How well do first-principles methods describe LaGa6Pd (P4/mmm)?

### Lattice constant a
| source | value | notes |
|---|---|---|
| lab | 4.376 Å | single crystal, single-crystal X-ray diffraction |
| PBE | 4.432 Å | calculated |
| r²SCAN | 4.388 Å | calculated |
| PBEsol | 4.354 Å | calculated |

### Lattice constant c
| source | value | notes |
|---|---|---|
| lab | 7.923 Å | single crystal, single-crystal X-ray diffraction |
| PBEsol | 7.847 Å | calculated |
| PBE | 7.998 Å | calculated |